Computed values

formula	symmetry	system	method	remark	computed E_gap [eV]	measured
SrVZnF6	No. 149	(11-20)-oriented surface, d_slab = 8.1 Å	r²SCAN	-	1.25	-
Zr3RhCo2Ga3	No. 189	(10-10)-oriented surface, d_slab = 18.0 Å	HSE	-	0.00	-
BaIrIn2	No. 160	-	HSEsol	-	0.00	-
Ti2Si	No. 189	(10-10)-oriented surface, d_slab = 11.8 Å	HSE	-	0.00	-
Co5Pt4	-	slab cut parallel to the (110) plane, ~11 Å thick ({100} of the parent cubic lattice), outermost Co replaced by Cu	GGA-PBEsol	-	0.00	-
LaCu2SnSb	-	slab cut parallel to the (110) plane, t_film ≈ 9 Å, surface ∥ parent {100}_tet	optPBE-vdW	-	0.00	-
Sr4Al2Ge2AsP	No. 6	-	PBE0-1/3	-	1.80	-
RbTe	No. 189	-	GGA-PBEsol	doubtful: the gap is so narrow that the bands may be crossed or inverted	0.05	-
Sc7Ge2Te2	No. 44	(010)-oriented surface, d_slab = 20.6 Å	HSE	-	0.00	-
InGa3N3As	Cm	(010) surface, 5.2 Å film	r2SCAN+D4	-	0.82	-
TiMo3	No. 225	(110)-oriented surface, d_slab = 8.8 Å	r²SCAN	-	0.00	-
V4C2PS	P-6m2	(11-20) surface, 4.6 Å film	GGA-PBEsol	-	0.00	-
Mg2ScPd	F-43m	(110) surface, 7.1 Å film	HSE	-	0.00	-
SrCa3Rh	No. 2	(001)-oriented surface, d_slab = 7.0 Å	GGA-PBEsol	-	0.00	-
Ga2Al3P2Sb3	Cm	-	GW (G₀W₀@r2SCAN)	-	1.03	-
IrPt2S6	No. 12	atomically thin sheet, 2-layer	rVV10	-	0.00	-
Au2CuSn3	No. 63	(110)-oriented surface, d_slab = 8.3 Å	r2SCAN+SOC	-	0.00	-
TlLaInCuCl6	No. 146	-	DD-RSH-CAM	-	3.80	-
Cs2MgSnTe4	No. 121	(100)-oriented surface, d_slab = 13.6 Å	LAK	-	1.94	-
Ag5In2Sn2	P-1	(010) surface, 5.1 Å film	HISS	-	0.00	-
double perovskite Sr2YTaO6	-	(010)-oriented surface, d_slab = 11.7 Å	r²SCAN	-	4.01	bulk Sr2YTaO6 (P21/c): band gap = 4.7 eV (powder, diffuse reflectance)
HfIrNi2Ge2	P4mm	-	GGA-PBEsol	-	0.00	-
VMoS2Te2	No. 8	-	rev-vdW-DF2	-	0.00	-
NbMo4	No. 87	(100)-oriented surface, d_slab = 7.1 Å	HSE	-	0.00	-
Nb5Mo4	No. 164	(0001)-oriented surface, d_slab = 8.3 Å	r2SCAN+SOC	-	0.00	-
Li2AuSn2	I41/amd	(001) surface, 4.9 Å film	HSE	-	0.00	-
Pd8Cu	-	slab cut parallel to the (110) plane, ~12 Å thick ({100} of the parent cubic lattice), outermost Pd replaced by Ni	HSE	-	0.00	-
InAl4As3Sb2	No. 8	(010)-oriented surface, d_slab = 4.2 Å	HSE12	-	2.50	-
TiNb2N3	No. 187	(11-20)-oriented surface, d_slab = 7.3 Å	HSE	-	0.00	-
Ba6PtS5	C2/m	(010) surface, 20.1 Å film	r2SCAN+rVV10	-	2.07	-
NaGaAs	C2/m	(001) surface, 21.3 Å film	r²SCAN	-	0.61	-
YPo	No. 225	(001)-oriented surface, d_slab = 6.2 Å	HSE	-	0.00	-